First-principles data

crystal	symmetry	functional	mean atomic volume [Å^3/atom]	experiment
trigonal Hf3S4Te2	P3m1	DFT (LDA)	22.9	-
monoclinic Ca3P2O8	C2/m	r2SCAN+D3(BJ)-ATM	11.3	Ca3P2O8 (R-3m): volume 11.42 Å³/atom (diffraction)
BaSrCa2O2Te2	P3m1	DFT-PBEsol	28.5	-
hexagonal TiSeTe	P63mc	r2SCAN+rVV10	25.4	-